antifluorite Na2Se, -1.5% uniaxial strain parallel to [001] by DFT-LDA → volume 24.3 Å³ per atom; vs measured: unstrained Na2Se (Fm-3m): volume 26.31 Å³/atom (diffraction)
rock-salt BaS (Fm-3m), pressurized to 3 GPa by DFT (PBEsol) → volume 30.1 Å³ per atom; vs measured: BaS (Fm-3m) at ambient pressure: volume 32.58 Å³/atom (diffraction)
A15 Nb3Sn by DFT (r2SCAN) → volume 18.7 Å³ per atom; vs measured: volume 18.49 Å³/atom (diffraction)
zinc-blende AlAs (F-43m), at 2 GPa by DFT (r2SCAN) → volume 22.3 Å³ per atom; vs measured: AlAs (F-43m) at ambient pressure: volume 22.67 Å³/atom (diffraction)
zinc-blende CdSe, (111) plane strained biaxially by +2.4% by DFT-LDA → volume 28.4 Å³ per atom; vs measured: unstrained CdSe (P63mc): volume 28.05 Å³/atom (diffraction)
Ga2AlN3 (P3m1) by MACE-MPA-0 (machine-learned potential) → volume 11.3 Å³ per atom
GaBAs2 (R3m), (0001) plane strained biaxially by +0.8% by DFT (PBEsol) → volume 18.2 Å³ per atom
W2PtAl5 (P4/mmm) by DFT (PBE) → volume 15.4 Å³ per atom